Computed values

Crystal & Space group & Case & experiment & Method & Remark & Result \\
\hline
InAl2P3 & Pmn21 & on the lattice of InAl2As3 & - & PBEsol0 & - & calculated Eg (direct) 2.573 eV \\
EuAgTeF & P4/nmm & - & - & DFT-HSE06 & doubtful & directional harmonic mean hole mass ⟨1/mh*⟩⁻¹ 0.930 m_e \\
SrSnSe2 & R-3m & - & - & DFT-PBEsol & - & directional harmonic mean hole mass ⟨1/mh*⟩⁻¹ 0.300 m_e; shear modulus (VRH average) 27.57 GPa; polycrystalline Young's modulus (Hill) 69.85 GPa; single-crystal elastic constant C11 82.56 GPa; single-crystal elastic constant C12 25.26 GPa \\
MgLiVO4 & Cmcm & at 5 GPa & MgLiVO4 (Cmcm) at ambient pressure: band gap = 3.43 eV (powder, UV-Vis diffuse reflectance) & DFT (LDA) & - & calculated Eg (direct) 3.507 eV \\
Y2ScAg3 & P4/mmm & on the lattice of Y2ScCu3 & - & DFT-PBEsol & - & ρ × λ parallel to the c axis 12.80 10⁻¹⁶ Ω m² \\
MgZnO2 & R3m & -4.5% uniaxial strain along [11-20] & MgZnO2 (alloy, P63mc): band gap = 4.5 eV (film) & DFT-HSE06 & - & calculated Eg (direct) 3.297 eV \\
Al2In2NP2As & Pm & - & - & SOGGA11 & - & calculated VBM–CBM gap 0.0 eV \\
IBrCl2 & P-1 & at 2 GPa & - & DFT (LDA) & - & calculated VBM–CBM gap 0.9 eV \\
Ti2VMoC4 & R3m & - & - & SevenNet-l3i5 (machine-learned potential) & - & shear modulus (VRH average) 86.02 GPa; polycrystalline Young's modulus (Hill) 233.5 GPa; single-crystal elastic constant C11 452.1 GPa; single-crystal elastic constant C12 172.0 GPa; single-crystal elastic constant C13 192.3 GPa; single-crystal elastic constant C33 431.9 GPa \\
Mg3Te2S & Cm & - & - & r²SCAN+D3(BJ) & - & formation energy per atom -1.1 eV atom⁻¹ \\
GaAl6As5Sb2 & R3m & - & - & PET-MAD-S 1.6 (machine-learned potential) & - & lowest optical phonon frequency at Γ (imaginary shown as negative) 35.32 cm⁻¹; lattice thermal conductivity at room temperature, averaged over x, y and z 27.71 W m⁻¹ K⁻¹; lattice thermal conductivity perpendicular to the c axis at room temperature 33.23 W m⁻¹ K⁻¹; c-axis component of the lattice thermal conductivity tensor at room temperature 16.67 W m⁻¹ K⁻¹; directionally averaged lattice thermal conductivity at room temperature without isotope scattering 28.04 W m⁻¹ K⁻¹ \\
YZrF6 & Fm-3m & on the lattice of ScZrF6 & - & SevenNet-0 (machine-learned potential) & - & lowest optical phonon frequency at Γ (imaginary shown as negative) -110.5 cm⁻¹ \\
BaSrTe2 & R-3m & +1.5% uniaxial strain along [11-20] & - & DFT-PBEsol & - & lowest optical phonon frequency at Γ (imaginary shown as negative) 79.04 cm⁻¹; direction-averaged optical dielectric constant 6.250; mean long-wavelength refractive index 2.500 \\
Ba2Y2LiAg3 & I4mm & -1.5% uniaxial strain along [001], other dimensions held & - & HISS & - & electronic DOS in a window of about ±0.2 eV centered on the Fermi energy 0.741 states/eV per atom; strain energy 1.171 meV atom⁻¹; uniaxial stress σ (positive in tension) -0.935 GPa \\
LuScTiCo3 & C2/m & - & - & DFT-PBEsol & - & total magnetic moment per atom 0.2 μB/atom \\
Pb4CdS3Se2 & R3m & - & - & HSE03+SOC & - & electron effective mass 0.29 m_e \\
Sc2RuPd & P4/mmm & - & - & MACE-MPA-0 (machine-learned potential) & without LO-TO splitting & highest phonon wavenumber at q = 0 (without LO–TO splitting) 284 cm⁻¹ \\
ScPdCoIn & F-43m & - & - & WC & - & total magnetic moment per atom 0.2 μB/atom \\
CuAlTe2 (copper aluminum ditelluride) & Pm & at 2 GPa & - & r²SCAN+D3(BJ) & - & distance from Al to its farthest first-shell neighbor 2.762 Å; relative volume change -6.772 % \\
In4P3Sb & R3m & - & - & optPBE-vdW & without LO-TO splitting & highest phonon wavenumber at q = 0 (without LO–TO splitting) 298 cm⁻¹ \\
Pt7Ag & Fm-3m & - & - & DFT-r2SCAN & doubtful & electronic DOS in a window of about ±0.2 eV centered on the Fermi energy 1.291 states/eV per atom \\
gamma-TiCu & - & -1.5% biaxial strain in the (110) plane & unstrained TiCu (P4/nmm): volume = 14.22 Å³/atom (diffraction) & DFT-PBEsol & - & average volume per atom 14 Å³/atom \\
TaMo2Pt & Ama2 & - & - & EAM (force field) & - & polycrystalline transverse sound velocity 2.534 km/s; θD from elastic constants 331.8 K \\
FrRbAg2Te2 & P-3m1 & on the lattice of FrKAg2Te2 & - & DFT-HSE06 & without LO-TO splitting & highest phonon wavenumber at q = 0 (without LO–TO splitting) 131 cm⁻¹ \\